Relaxed structures from a DFT study of Pb on In's site in InSb (F-43m)

They can include metastable forms and reference structures, such as a clean host or a free molecule. Learned potentials proposed many of the starting structures, and made any amorphous part.

A periodic cell (In26PbSb27, charge +1), relaxed in r2SCAN+rVV10:
54
Lattice="9.7811 0 -9.7811 0 9.7811 -9.7811 9.7811 9.7811 0" pbc="T T T"
Sb 11.479 11.474 -17.861
Sb 14.684 14.683 -17.922
Sb 17.898 17.887 -17.898
Sb 11.41 8.154 -14.652
Sb 8.149 11.405 -14.662
Sb 14.678 11.427 -14.668
Sb 11.425 14.674 -14.67
Sb 17.921 14.678 -14.677
Sb 14.67 17.929 -14.671
In 6.523 6.526 -13.038
In 9.78 9.784 -13.029
In 13.036 13.034 -13.032
Sb 17.863 11.466 -11.481
Sb 11.403 4.905 -11.407
Sb 8.146 8.156 -11.413
Sb 14.65 8.151 -11.408
Sb 4.896 11.41 -11.406
Sb 11.408 11.413 -11.408
Sb 8.151 14.653 -11.413
Sb 14.659 14.683 -11.422
Sb 11.447 17.889 -11.445
Pb 9.784 0.031 -9.779
In 6.494 3.285 -9.758
In 9.78 6.539 -9.781
In 6.53 9.785 -9.781
In 13.031 9.785 -9.776
In 9.784 13.036 -9.775
In 3.279 6.507 -9.739
Sb 8.152 4.904 -8.161
Sb 11.411 8.153 -8.15
Sb 8.154 11.411 -8.152
Sb 14.665 11.409 -8.153
Sb 4.91 8.155 -8.149
Sb 11.414 14.658 -8.146
In 6.505 0.018 -6.506
In 3.267 3.255 -6.514
In 9.742 3.284 -6.498
In 0.036 6.504 -6.499
In 6.519 6.509 -6.516
In 13.041 6.528 -6.524
In 3.287 9.742 -6.491
In 9.78 9.779 -6.529
In 6.531 13.036 -6.529
Sb 4.89 4.886 -4.89
Sb 8.157 8.143 -4.905
Sb 11.409 11.405 -4.901
In 3.277 0.023 -3.274
In 0.032 3.28 -3.283
In 6.515 3.255 -3.263
In 3.264 6.509 -3.263
In 9.757 6.494 -3.273
In 6.498 9.728 -3.284
In 3.282 3.29 -0.026
In 6.508 6.505 -0.038

A periodic cell (In26PbSb27, charge -1), relaxed in r2SCAN+rVV10:
54
Lattice="9.7811 0 -9.7811 0 9.7811 -9.7811 9.7811 9.7811 0" pbc="T T T"
In 12.843 12.851 -19.515
In 16.203 16.234 -19.389
Sb 10.987 11.062 -18.353
Sb 14.526 14.524 -17.943
Sb 17.836 17.883 -17.735
In 12.83 9.896 -16.515
In 9.833 12.859 -16.495
In 16.272 13.04 -16.294
In 13.047 16.271 -16.293
In 9.801 6.507 -16.227
In 6.504 9.84 -16.18
Sb 14.552 11.386 -14.79
Sb 11.391 14.54 -14.807
Sb 11.448 8.193 -14.671
Sb 17.927 14.636 -14.653
Sb 8.185 11.482 -14.628
Sb 14.687 17.902 -14.649
In 16.285 10.005 -13.063
In 13.046 13.046 -13.076
In 9.958 16.255 -13.121
In 9.85 3.323 -13.021
In 6.556 6.515 -13.011
In 13.113 6.62 -13.001
In 3.38 9.84 -13.045
In 9.795 9.791 -13.036
In 6.593 13.146 -12.975
Sb 11.596 17.909 -11.474
Sb 11.483 4.946 -11.389
Sb 8.172 8.163 -11.39
Sb 14.767 8.225 -11.359
Sb 11.43 11.43 -11.401
Sb 4.941 11.486 -11.376
Sb 14.69 14.643 -11.422
Sb 17.991 11.543 -11.344
Sb 8.215 14.783 -11.345
In 3.342 6.514 -9.763
In 9.803 6.526 -9.759
In 6.532 9.796 -9.763
In 13.069 9.813 -9.754
In 9.809 13.068 -9.759
In 6.533 3.331 -9.714
Sb 8.173 4.945 -8.08
Sb 4.898 8.197 -8.111
Sb 11.437 8.168 -8.13
Sb 8.171 11.433 -8.131
Sb 14.692 11.442 -8.104
Sb 11.441 14.706 -8.127
In 3.299 3.318 -6.483
In 9.818 9.814 -6.493
In 6.567 6.62 -6.448
Sb 11.464 11.442 -4.866
Sb 4.934 4.952 -4.85
Sb 8.207 8.228 -4.797
Pb 8.783 8.696 -0.974

A periodic cell (In26PbSb27, atomic moments summing to 0.5 μB), relaxed in r2SCAN+rVV10:
54
Lattice="9.7811 0 -9.7811 0 9.7811 -9.7811 9.7811 9.7811 0" pbc="T T T"
Sb 11.462 11.495 -17.881
Sb 14.672 14.668 -17.929
Sb 17.853 17.887 -17.841
In 13.038 16.293 -16.302
Sb 11.408 8.149 -14.67
Sb 8.147 11.406 -14.665
Sb 14.669 11.402 -14.673
Sb 11.41 14.666 -14.672
Sb 17.928 14.67 -14.672
Sb 14.674 17.91 -14.67
In 6.53 6.518 -13.034
In 9.783 9.779 -13.036
In 6.527 13.044 -13.037
In 13.045 13.036 -13.043
In 9.789 16.293 -13.044
Sb 17.877 11.507 -11.464
Sb 11.504 17.892 -11.489
Sb 11.412 4.903 -11.416
Sb 8.151 8.154 -11.407
Sb 14.674 8.151 -11.405
Sb 4.897 11.41 -11.414
Sb 11.412 11.412 -11.411
Sb 8.156 14.676 -11.406
Sb 14.672 14.673 -11.418
In 6.493 3.284 -9.765
In 9.782 6.523 -9.779
In 6.522 9.781 -9.777
In 13.038 9.777 -9.78
In 9.782 13.038 -9.778
In 6.516 16.291 -9.777
In 13.054 16.287 -9.781
Pb 9.773 19.544 -9.787
Sb 4.889 8.15 -8.153
Sb 11.409 14.674 -8.154
Sb 8.144 4.902 -8.15
Sb 11.411 8.149 -8.149
Sb 8.151 11.411 -8.149
Sb 14.664 11.409 -8.15
In 6.484 0.005 -6.487
In 3.259 3.261 -6.522
In 9.758 3.277 -6.502
In 0.001 6.505 -6.508
In 6.518 6.524 -6.513
In 3.258 9.771 -6.52
In 9.78 9.776 -6.521
In 6.519 13.034 -6.517
Sb 4.891 4.887 -4.89
Sb 8.156 8.149 -4.885
Sb 11.412 11.408 -4.898
In 3.297 0.006 -3.297
In 0.017 3.281 -3.285
In 3.269 6.524 -3.262
In 6.522 9.775 -3.259
In 3.28 3.281 -0.019

A periodic cell (In63PbSb64, charge +1), relaxed in r2SCAN+rVV10:
128
Lattice="-13.0415 0 13.0415 0 13.0415 13.0415 -13.0415 13.0415 0" pbc="T T T"
In -3.287 3.286 0.026
In -6.525 6.523 0.004
In -9.76 9.762 0.037
In -3.28 0.027 3.28
In -6.526 3.261 3.265
In -0.034 3.285 3.284
In -9.772 6.509 3.269
In -3.268 6.522 3.263
In -13.006 9.762 3.282
In -6.512 9.772 3.269
In -9.756 13.008 3.287
Sb -4.892 4.887 4.888
Sb -8.148 8.147 4.894
Sb -11.409 11.411 4.91
Sb -14.672 14.67 4.903
In -6.52 0.001 6.52
In -9.775 3.26 6.515
In -3.269 3.262 6.525
In -13.036 6.522 6.518
In -6.521 6.513 6.521
In -0.006 6.521 6.523
In -16.3 9.784 6.526
In -9.774 9.772 6.53
In -3.267 9.768 6.513
In -13.042 13.044 6.536
In -6.52 13.036 6.521
In -9.783 16.301 6.526
Sb -8.153 4.887 8.15
Sb -4.893 8.145 8.149
Sb -14.671 17.926 8.149
Sb -11.414 8.151 8.154
Sb -14.673 11.412 8.156
Sb -8.152 11.413 8.152
Sb -17.932 14.667 8.152
Sb -11.41 14.673 8.155
In -9.76 0.028 9.761
In -13.011 3.284 9.757
In -6.518 3.263 9.776
In -16.3 6.528 9.781
In -9.777 6.523 9.775
In -3.268 6.508 9.773
In -19.557 9.784 9.784
In -13.04 9.785 9.783
In -6.53 9.77 9.774
In -0.031 9.757 9.761
In -16.299 13.045 9.784
In -9.784 13.039 9.783
In -3.285 13.002 9.755
In -13.044 16.3 9.784
In -6.527 16.298 9.781
In -9.781 19.557 9.784
Sb -11.413 4.903 11.413
Sb -8.155 8.149 11.413
Sb -14.673 8.156 11.41
Sb -17.927 11.413 11.411
Sb -11.413 11.413 11.412
Sb -4.909 11.408 11.41
Sb -21.182 14.672 11.414
Sb -14.669 14.67 11.413
Sb -8.156 14.671 11.41
Sb -17.932 17.927 11.413
Sb -11.409 17.927 11.411
Sb -14.672 21.172 11.409
Pb -13.04 0.012 13.041
In -9.757 3.288 13.015
In -13.042 6.537 13.041
In -6.517 6.524 13.037
In -16.3 9.785 13.043
In -9.784 9.783 13.038
In -3.278 9.761 13.006
In -19.547 13.045 13.042
In -13.042 13.041 13.041
In -6.536 13.042 13.041
In -16.298 16.3 13.04
In -9.783 16.298 13.045
In -13.04 19.547 13.043
Sb -14.672 4.903 14.667
Sb -17.93 8.151 14.668
Sb -11.411 8.156 14.672
Sb -21.172 11.412 14.675
Sb -14.67 11.412 14.67
Sb -8.156 11.409 14.671
Sb -24.4 14.725 14.727
Sb -17.927 14.673 14.673
Sb -11.413 14.668 14.669
Sb -4.902 14.67 14.669
Sb -21.186 17.939 14.679
Sb -14.67 17.927 14.674
Sb -8.15 17.927 14.67
Sb -17.929 21.192 14.675
Sb -11.408 21.174 14.675
Sb -14.715 24.406 14.716
In -9.784 6.528 16.301
In -13.045 9.783 16.3
In -6.525 9.782 16.297
In -16.3 13.038 16.3
In -9.784 13.042 16.299
In -19.555 16.302 16.302
In -13.038 16.298 16.301
In -16.297 19.559 16.299
Sb -14.671 8.148 17.927
Sb -17.928 11.411 17.932
Sb -11.41 11.409 17.927
Sb -21.188 14.678 17.935
Sb -14.672 14.671 17.927
Sb -8.151 14.665 17.93
Sb -24.447 17.935 17.935
Sb -17.929 17.935 17.931
Sb -11.412 17.927 17.933
Sb -21.189 21.191 17.931
Sb -14.676 21.194 17.933
Sb -17.933 24.445 17.932
In -13.041 13.04 19.547
In -9.782 9.781 19.556
In -16.299 16.3 19.557
In -19.56 19.563 19.562
Sb -14.67 11.406 21.174
Sb -17.932 14.676 21.189
Sb -11.412 14.669 21.179
Sb -21.19 17.934 21.19
Sb -14.676 17.936 21.188
Sb -24.446 21.19 21.19
Sb -17.934 21.194 21.192
Sb -21.19 24.446 21.19
Sb -14.726 14.722 24.397
Sb -17.939 17.938 24.443
Sb -21.193 21.194 24.447
Sb -24.405 24.403 24.407

A periodic cell (In26PbSb27, charge +1), relaxed in HSE06:
54
Lattice="9.7811 0 -9.7811 0 9.7811 -9.7811 9.7811 9.7811 0" pbc="T T T"
Sb 11.479 11.474 -17.861
Sb 14.684 14.683 -17.922
Sb 17.898 17.887 -17.898
Sb 11.41 8.154 -14.652
Sb 8.149 11.405 -14.662
Sb 14.678 11.427 -14.668
Sb 11.425 14.674 -14.67
Sb 17.921 14.678 -14.677
Sb 14.67 17.929 -14.671
In 6.523 6.526 -13.038
In 9.78 9.784 -13.029
In 13.036 13.034 -13.032
Sb 17.863 11.466 -11.481
Sb 11.403 4.905 -11.407
Sb 8.146 8.156 -11.413
Sb 14.65 8.151 -11.408
Sb 4.896 11.41 -11.406
Sb 11.408 11.413 -11.408
Sb 8.151 14.653 -11.413
Sb 14.659 14.683 -11.422
Sb 11.447 17.889 -11.445
Pb 9.784 0.031 -9.779
In 6.494 3.285 -9.758
In 9.78 6.539 -9.781
In 6.53 9.785 -9.781
In 13.031 9.785 -9.776
In 9.784 13.036 -9.775
In 3.279 6.507 -9.739
Sb 8.152 4.904 -8.161
Sb 11.411 8.153 -8.15
Sb 8.154 11.411 -8.152
Sb 14.665 11.409 -8.153
Sb 4.91 8.155 -8.149
Sb 11.414 14.658 -8.146
In 6.505 0.018 -6.506
In 3.267 3.255 -6.514
In 9.742 3.284 -6.498
In 0.036 6.504 -6.499
In 6.519 6.509 -6.516
In 13.041 6.528 -6.524
In 3.287 9.742 -6.491
In 9.78 9.779 -6.529
In 6.531 13.036 -6.529
Sb 4.89 4.886 -4.89
Sb 8.157 8.143 -4.905
Sb 11.409 11.405 -4.901
In 3.277 0.023 -3.274
In 0.032 3.28 -3.283
In 6.515 3.255 -3.263
In 3.264 6.509 -3.263
In 9.757 6.494 -3.273
In 6.498 9.728 -3.284
In 3.282 3.29 -0.026
In 6.508 6.505 -0.038

A periodic cell (In26PbSb27, net moment 1 μB), relaxed in HSE06:
54
Lattice="9.7811 0 -9.7811 0 9.7811 -9.7811 9.7811 9.7811 0" pbc="T T T"
Sb 11.462 11.495 -17.881
Sb 14.672 14.668 -17.929
Sb 17.853 17.887 -17.841
In 13.038 16.293 -16.302
Sb 11.408 8.149 -14.67
Sb 8.147 11.406 -14.665
Sb 14.669 11.402 -14.673
Sb 11.41 14.666 -14.672
Sb 17.928 14.67 -14.672
Sb 14.674 17.91 -14.67
In 6.53 6.518 -13.034
In 9.783 9.779 -13.036
In 6.527 13.044 -13.037
In 13.045 13.036 -13.043
In 9.789 16.293 -13.044
Sb 17.877 11.507 -11.464
Sb 11.504 17.892 -11.489
Sb 11.412 4.903 -11.416
Sb 8.151 8.154 -11.407
Sb 14.674 8.151 -11.405
Sb 4.897 11.41 -11.414
Sb 11.412 11.412 -11.411
Sb 8.156 14.676 -11.406
Sb 14.672 14.673 -11.418
In 6.493 3.284 -9.765
In 9.782 6.523 -9.779
In 6.522 9.781 -9.777
In 13.038 9.777 -9.78
In 9.782 13.038 -9.778
In 6.516 16.291 -9.777
In 13.054 16.287 -9.781
Pb 9.773 19.544 -9.787
Sb 4.889 8.15 -8.153
Sb 11.409 14.674 -8.154
Sb 8.144 4.902 -8.15
Sb 11.411 8.149 -8.149
Sb 8.151 11.411 -8.149
Sb 14.664 11.409 -8.15
In 6.484 0.005 -6.487
In 3.259 3.261 -6.522
In 9.758 3.277 -6.502
In 0.001 6.505 -6.508
In 6.518 6.524 -6.513
In 3.258 9.771 -6.52
In 9.78 9.776 -6.521
In 6.519 13.034 -6.517
Sb 4.891 4.887 -4.89
Sb 8.156 8.149 -4.885
Sb 11.412 11.408 -4.898
In 3.297 0.006 -3.297
In 0.017 3.281 -3.285
In 3.269 6.524 -3.262
In 6.522 9.775 -3.259
In 3.28 3.281 -0.019

A periodic cell (In26PbSb27, charge -1), relaxed in HSE06:
54
Lattice="9.7811 0 -9.7811 0 9.7811 -9.7811 9.7811 9.7811 0" pbc="T T T"
In 12.853 12.86 -19.505
In 16.21 16.24 -19.4
Sb 11.007 11.073 -18.335
Sb 14.541 14.537 -17.945
Sb 17.838 17.882 -17.747
In 12.84 9.897 -16.505
In 9.843 12.867 -16.487
In 16.278 13.04 -16.295
In 13.047 16.272 -16.295
In 9.797 6.51 -16.234
In 6.506 9.831 -16.191
Sb 14.562 11.389 -14.782
Sb 11.393 14.551 -14.793
Sb 11.446 8.192 -14.674
Sb 17.931 14.64 -14.652
Sb 14.685 17.904 -14.651
Sb 8.183 11.478 -14.638
In 16.285 9.996 -13.061
In 13.048 13.045 -13.07
In 9.947 16.259 -13.117
In 9.843 3.317 -13.02
In 6.554 6.515 -13.013
In 13.103 6.614 -12.999
In 3.369 9.831 -13.044
In 9.796 9.794 -13.037
In 6.588 13.136 -12.978
Sb 11.586 17.904 -11.476
Sb 11.476 4.935 -11.386
Sb 8.172 8.165 -11.39
Sb 14.766 8.219 -11.366
Sb 11.429 11.429 -11.395
Sb 4.93 11.48 -11.377
Sb 17.982 11.537 -11.355
Sb 14.69 14.646 -11.417
Sb 8.209 14.783 -11.353
In 3.334 6.516 -9.766
In 9.803 6.527 -9.759
In 6.53 9.796 -9.764
In 13.074 9.81 -9.755
In 9.804 13.071 -9.761
In 6.536 3.323 -9.721
Sb 8.176 4.935 -8.087
Sb 4.893 8.196 -8.114
Sb 11.436 8.172 -8.13
Sb 8.174 11.429 -8.132
Sb 14.694 11.443 -8.104
Sb 11.439 14.707 -8.128
In 3.298 3.318 -6.484
In 6.567 6.616 -6.458
In 9.815 9.811 -6.488
Sb 11.463 11.443 -4.864
Sb 4.934 4.955 -4.849
Sb 8.2 8.223 -4.798
Pb 8.804 8.722 -0.956

A periodic cell (In26PbSb27, charge +1), relaxed in DD-RSH-CAM:
54
Lattice="9.7811 0 -9.7811 0 9.7811 -9.7811 9.7811 9.7811 0" pbc="T T T"
Sb 11.479 11.474 -17.861
Sb 14.684 14.683 -17.922
Sb 17.898 17.887 -17.898
Sb 11.41 8.154 -14.652
Sb 8.149 11.405 -14.662
Sb 14.678 11.427 -14.668
Sb 11.425 14.674 -14.67
Sb 17.921 14.678 -14.677
Sb 14.67 17.929 -14.671
In 6.523 6.526 -13.038
In 9.78 9.784 -13.029
In 13.036 13.034 -13.032
Sb 17.863 11.466 -11.481
Sb 11.403 4.905 -11.407
Sb 8.146 8.156 -11.413
Sb 14.65 8.151 -11.408
Sb 4.896 11.41 -11.406
Sb 11.408 11.413 -11.408
Sb 8.151 14.653 -11.413
Sb 14.659 14.683 -11.422
Sb 11.447 17.889 -11.445
Pb 9.784 0.031 -9.779
In 6.494 3.285 -9.758
In 9.78 6.539 -9.781
In 6.53 9.785 -9.781
In 13.031 9.785 -9.776
In 9.784 13.036 -9.775
In 3.279 6.507 -9.739
Sb 8.152 4.904 -8.161
Sb 11.411 8.153 -8.15
Sb 8.154 11.411 -8.152
Sb 14.665 11.409 -8.153
Sb 4.91 8.155 -8.149
Sb 11.414 14.658 -8.146
In 6.505 0.018 -6.506
In 3.267 3.255 -6.514
In 9.742 3.284 -6.498
In 0.036 6.504 -6.499
In 6.519 6.509 -6.516
In 13.041 6.528 -6.524
In 3.287 9.742 -6.491
In 9.78 9.779 -6.529
In 6.531 13.036 -6.529
Sb 4.89 4.886 -4.89
Sb 8.157 8.143 -4.905
Sb 11.409 11.405 -4.901
In 3.277 0.023 -3.274
In 0.032 3.28 -3.283
In 6.515 3.255 -3.263
In 3.264 6.509 -3.263
In 9.757 6.494 -3.273
In 6.498 9.728 -3.284
In 3.282 3.29 -0.026
In 6.508 6.505 -0.038

A periodic cell (In26PbSb27, net moment 1 μB), relaxed in DD-RSH-CAM:
54
Lattice="9.7811 0 -9.7811 0 9.7811 -9.7811 9.7811 9.7811 0" pbc="T T T"
Sb 11.462 11.495 -17.881
Sb 14.672 14.668 -17.929
Sb 17.853 17.887 -17.841
In 13.038 16.293 -16.302
Sb 11.408 8.149 -14.67
Sb 8.147 11.406 -14.665
Sb 14.669 11.402 -14.673
Sb 11.41 14.666 -14.672
Sb 17.928 14.67 -14.672
Sb 14.674 17.91 -14.67
In 6.53 6.518 -13.034
In 9.783 9.779 -13.036
In 6.527 13.044 -13.037
In 13.045 13.036 -13.043
In 9.789 16.293 -13.044
Sb 17.877 11.507 -11.464
Sb 11.504 17.892 -11.489
Sb 11.412 4.903 -11.416
Sb 8.151 8.154 -11.407
Sb 14.674 8.151 -11.405
Sb 4.897 11.41 -11.414
Sb 11.412 11.412 -11.411
Sb 8.156 14.676 -11.406
Sb 14.672 14.673 -11.418
In 6.493 3.284 -9.765
In 9.782 6.523 -9.779
In 6.522 9.781 -9.777
In 13.038 9.777 -9.78
In 9.782 13.038 -9.778
In 6.516 16.291 -9.777
In 13.054 16.287 -9.781
Pb 9.773 19.544 -9.787
Sb 4.889 8.15 -8.153
Sb 11.409 14.674 -8.154
Sb 8.144 4.902 -8.15
Sb 11.411 8.149 -8.149
Sb 8.151 11.411 -8.149
Sb 14.664 11.409 -8.15
In 6.484 0.005 -6.487
In 3.259 3.261 -6.522
In 9.758 3.277 -6.502
In 0.001 6.505 -6.508
In 6.518 6.524 -6.513
In 3.258 9.771 -6.52
In 9.78 9.776 -6.521
In 6.519 13.034 -6.517
Sb 4.891 4.887 -4.89
Sb 8.156 8.149 -4.885
Sb 11.412 11.408 -4.898
In 3.297 0.006 -3.297
In 0.017 3.281 -3.285
In 3.269 6.524 -3.262
In 6.522 9.775 -3.259
In 3.28 3.281 -0.019

A periodic cell (In26PbSb27, charge -1), relaxed in DD-RSH-CAM:
54
Lattice="9.7811 0 -9.7811 0 9.7811 -9.7811 9.7811 9.7811 0" pbc="T T T"
In 12.836 12.843 -19.496
In 16.21 16.24 -19.392
Sb 10.969 11.036 -18.372
Sb 14.532 14.529 -17.948
Sb 17.845 17.893 -17.747
In 12.824 9.909 -16.521
In 9.852 12.851 -16.503
In 16.275 13.04 -16.295
In 13.047 16.271 -16.294
In 9.8 6.513 -16.232
In 6.508 9.837 -16.187
Sb 14.555 11.383 -14.788
Sb 11.388 14.543 -14.801
Sb 11.453 8.197 -14.678
Sb 17.932 14.638 -14.652
Sb 14.685 17.904 -14.65
Sb 8.189 11.486 -14.638
In 16.289 10.007 -13.057
In 13.047 13.045 -13.073
In 9.955 16.26 -13.116
In 9.847 3.317 -13.016
In 6.555 6.514 -13.012
In 13.107 6.618 -12.997
In 3.372 9.836 -13.041
In 9.796 9.794 -13.04
In 6.591 13.14 -12.975
Sb 11.586 17.915 -11.467
Sb 11.484 4.935 -11.382
Sb 8.174 8.166 -11.389
Sb 14.777 8.222 -11.365
Sb 11.429 11.429 -11.396
Sb 4.93 11.488 -11.372
Sb 14.689 14.644 -11.416
Sb 8.211 14.795 -11.35
Sb 17.997 11.535 -11.339
In 3.335 6.519 -9.763
In 9.803 6.524 -9.759
In 6.528 9.796 -9.763
In 13.075 9.808 -9.758
In 9.802 13.072 -9.763
In 6.539 3.324 -9.717
Sb 8.18 4.934 -8.079
Sb 4.89 8.201 -8.106
Sb 11.436 8.171 -8.13
Sb 8.174 11.429 -8.132
Sb 14.693 11.442 -8.105
Sb 11.438 14.708 -8.13
In 3.297 3.318 -6.484
In 6.569 6.619 -6.454
In 9.813 9.809 -6.487
Sb 11.462 11.441 -4.865
Sb 4.934 4.955 -4.849
Sb 8.2 8.226 -4.787
Pb 8.797 8.712 -0.963
